| formula | space group | case | functional | remark | calculated energy band gap [eV] | experimental value |
|---|---|---|---|---|---|---|
| Fe3Ge | Pm-3m | +1% biaxial strain in the (001) plane | PBEsol+DMFT | - | 0.00 | - |
| Mn₃NbFe₂ | No. 123 | - | r2SCAN+SOC | - | 0.00 | - |
| tetragonal SiS₂ | - | applied [110]–[001] shear of +3.6% | HSE | - | 4.28 | - |
| C₆H₅N₃OS | No. 4 | at a pressure of 6 GPa | MGGAC | - | 2.43 | - |
| Mn3Si | Pm-3n | on the lattice of Mo3Si | GGA-PBEsol | - | 0.00 | unstrained Mn3Si (Fm-3m): band gap = 0 eV (a metal, no gap) |
| Ba₂AgSbO₆ | No. 87 | +2.4% strain applied along the [001] axis | AM05 | - | 0.97 | - |
| MnO₃Cl | No. 36 | at a pressure of 4 GPa | HSE06+D3 | - | 2.90 | - |
| MgPbSnTe₃ | No. 156 | -3% strain applied along the [0001] axis | r2SCANh | - | 0.64 | - |
| C₁₂H₁₆NiO₂Se₈ | No. 2 | - | HSE06+D3(BJ) | doubtful: it relaxed to a cell whose proportions differ from the given one's by over 8% | 0.89 | - |
| Pt2Si | Fm-3m | - | vdW-DF3-opt1 | - | 0.00 | - |
| BiNiO₃ | No. 161 | - | sX-LDA | - | 0.00 | BiNiO3 (triclinic distorted perovskite, P-1): band gap = 1.1 eV (powder, soft X-ray emission and absorption) |
| Bi₂Te₃ | No. 164 | +1% equibiaxial strain in (0001) | LDA | - | 0.51 | unstrained Bi2Te3 (trigonal, R-3m): band gap = 0.13 eV |